orthorhombic TiNb₂Mo₉ (Immm) by PBEsol -> DOS within ~0.4 eV of E_F 0.553 states/eV per atom, isotropic shear modulus μ (Hill approximation) 108.1 GPa, E_VRH 283.5 GPa, ν_H 0.311, isotropic aggregate V_P 6.366 km s⁻¹, polycrystalline transverse sound velocity 3.335 km s⁻¹
hexagonal MoReS₄ (P-6m2), at 1 gigapascals by r2SCAN+rVV10 -> magnetic moment 0.14 μ_B/atom
CaMg2Ag4 (I4/mmm), on the lattice of BaMg2Ag4 by HSE06 -> calculated band gap 0.00 eV
rhombohedral Mg₂GaAl₃O₈ (R3m), +2.4% (10-10) biaxial strain by evGW0@r2SCAN -> calculated band gap 6.29 eV
monoclinic TaNb₃Co₄P₄ (Pm), [100]–[001] shear strain: +6.75% by PBEsol (remark: doubtful: the average over energy may be far from the value at the Fermi level itself, and can even change the other way) -> DOS within ~0.4 eV of E_F 0.694 states/eV per atom
La2Lu2In2O (I4/mmm) by PBEsol -> DOS within ~0.2 eV of E_F 0.635 states/eV per atom, isotropic shear modulus μ (Hill approximation) 35.75 GPa, E_VRH 90.80 GPa, elastic stiffness c11 127.0 GPa, elastic stiffness c12 50.82 GPa, elastic stiffness c13 32.13 GPa
trigonal Rh₄NiAg₅ (P3m1) by r2SCAN -> V/N 15.2 A^3/atom
Pt7Al (Fm-3m), at 2 GPa by r2SCAN -> unit-cell parameter a 7.819 Å, mass density 19.35 g/cc, mean nearest-neighbor separation 2.764 Å, distance from platinum to the closest atom in its first coordination shell 2.764 Å, maximum distance from Pt to its first-shell neighbors 2.764 Å, volume change -0.761 %
CuWSe4 (P2/c) by r2SCAN (remark: doubtful: the result may have an error that comes from the set-up or the analysis) -> mean first-shell distance ⟨R⟩ for the Se site 2.496 Å
B20 RuGe by PET-OMat-S (machine-learned potential) -> V/N 14.6 A^3/atom
monoclinic LuAgSSe (C2/m) by PBEsol -> m_h* (harmonic average over directions) 0.334 m₀
monoclinic C₆H₂F₄ (P2₁/c), at 4 gigapascals by HSE06+D3(BJ) -> V/N 9.4 A^3/atom; vs experimental value: C6H2F4 (P21/c) at ambient pressure: volume 11.81 Å³/atom (173 K, diffraction)
tetragonal HgTa₂O₆ (P4₂/mnm) by TM -> V/N 12.9 A^3/atom
hexagonal SrOs₂O₆ (P6₃/mcm) by r2SCAN -> mass density 7.369 g/cc, mean nearest-neighbor separation 2.022 Å, unit-cell parameter a 5.311 Å, unit cell dimension c 10.41 Å
double perovskite NaLa₂TaO₆, +0.8% (100) biaxial strain by r2SCAN (remark: doubtful) -> conduction-band effective mass 2.40 m₀
tetragonal Y₂BiC₂ (I4/mmm), at the lattice parameters of Y₂BiO₂ by r2SCAN -> mean nearest-neighbor separation 2.563 Å, average nearest-neighbor distance at the 4-coordinate C site 2.352 Å
triclinic InPS₂Se₂ (P1) by PBEsol -> unit-cell parameter a 5.773 Å, unit-cell parameter b 5.785 Å, unit cell dimension c 6.073 Å, mass density 3.976 g/cc, mean nearest-neighbor separation 2.185 Å
trigonal Zn₆SSe₄Te (P3m1) by PBEsol -> conduction-band effective mass 0.10 m₀
orthorhombic In₂GaAlN₄ (Amm2), uniaxial ε_[100] = +1%, ε_⊥ = 0 by HSE06 -> calculated smallest direct gap 1.829 eV, median energy of optical transitions 7.975 eV, ΔE vs. the undeformed cell 1.218 meV per atom, uniaxial stress σ (positive in tension) 3.094 GPa
tetragonal Cs₃NbO₈ (I-42m) by MACE-MPA-0 (machine-learned potential) (remark: without LO-TO splitting) -> highest Γ-point phonon frequency 818 cm^-1; vs experimental value: highest zone-centre phonon 835 cm⁻¹ (powder, room-temperature Raman)
rock-salt YN (Fm-3m), -1.6% biaxial strain in the (110) plane by QSGW -> calculated smallest direct gap 1.677 eV; vs experimental value: unstrained YN (Fm-3m): smallest direct gap 1.45 eV (powder, optical absorption edge)
TiRe2S4Se2 (P3m1) by rev-vdW-DF2 -> V/N 19.9 A^3/atom
monoclinic C₆H₄BrNO (P2₁), at 2 gigapascals by DD-RSH-CAM -> calculated band gap 3.96 eV
VW7 (P4/mmm) by PET-OMat-S (machine-learned potential) -> V/N 15.8 A^3/atom